Na2Mg2Si2O7 in P-31m by HSE06 => calculated Eg^dir 5.861 eV
VNb2 in I4/mmm, on the lattice of VMo2 by r2SCAN => mean distance to the closest neighbouring atom 2.646 angstrom, mean bond length between the Nb site and its 8 nearest neighbours 2.694 angstrom
Cd2HgSeTe2 in C2 by r2SCAN => electron effective mass m* 0.25 m₀
Y2SbTe in P4/mmm, fixed In2SbTe cell by rSCAN => DOS near EF (about ±0.2 eV) 0.362 states/eV per atom, Fermi velocity averaged over the Fermi surface 7.484 10⁵ m/s
B2NP in Pmn21, -2.25% uniaxial strain along [010] by r2SCAN => lattice parameter a 2.894 angstrom, lattice parameter b 4.950 angstrom, unit-cell parameter c 4.753 angstrom, volumetric mass density 3.248 g/cm³, mean distance to the closest neighbouring atom 1.669 angstrom, shortest N–X distance (X in the first shell) 1.562 angstrom
potassium lithium fluoride (KLi2F3) in Immm by PBEsol => Hill-averaged shear modulus GH 27.89 GPa, modulus of elasticity (Hill average) 71.10 GPa, Poisson's ratio (Voigt–Reuss–Hill average) 0.275, aggregate compressional wave velocity VP 5.811 km/s, polycrystalline shear wave velocity 3.238 km/s
Ru4Al3In9 in P1 by PBEsol => polycrystalline shear wave velocity 2.679 km/s, elastic Debye temperature θD 323.5 K
tetragonal perovskite KNbO3, -4.5% strain along the [001] axis, no transverse cell relaxation by HSE06 (remark: doubtful: two programs disagree under PBEsol; without LO-TO splitting) => highest optical phonon frequency at Γ 507 cm^-1; vs experimental value: unstrained KNbO3 (orthorhombic perovskite, Amm2): highest zone-centre phonon = 602 cm⁻¹ (ceramic, 300 K, Raman scattering)
InB3N4 in Cm, -1% biaxial strain in the (001) plane by HSE06 => calculated Eg^dir 1.714 eV
Al3GaN2As2 in Cmm2 by r2SCAN => atomic volume 15.8 Å3/atom
calcium magnesium copper phosphide (Ca3Mg2Cu2P4) in P-3m1 by PBEsol => volumetric mass density 3.304 g/cm³, mean distance to the closest neighbouring atom 2.572 angstrom, lattice parameter a 4.077 angstrom, unit-cell parameter c 14.65 angstrom, average distance from the Ca site to the atoms in its nearest-neighbour shell 3.012 angstrom
TaNb3AsBi3 in Pmm2, uniaxially strained by -1.2% along [010] by HSE06 => DOS near EF (about ±0.2 eV) 0.199 states/eV per atom, elastic strain energy 1.113 meV atom⁻¹, stress along the uniaxial loading direction (positive for tension) -1.294 GPa
anatase HfO2 in I41/amd, +2% strain along the [001] axis, no transverse cell relaxation by PBEsol => elastic strain energy 3.600 meV atom⁻¹, stress along the uniaxial loading direction (positive for tension) 4.567 GPa
Hf2Sb in I4/mmm by r2SCAN+SOC => atomic volume 21.6 Å3/atom
sodium gallium arsenide (NaGaAs) in C2/m by PBEsol+D3 => lowest zone-center optical phonon frequency (negative if imaginary) 72.73 cm^-1
ZnCdO2 in P4/mmm, +1.2% uniaxial strain along [001] by HSE06 (remark: without LO-TO splitting) => highest optical phonon frequency at Γ 464 cm^-1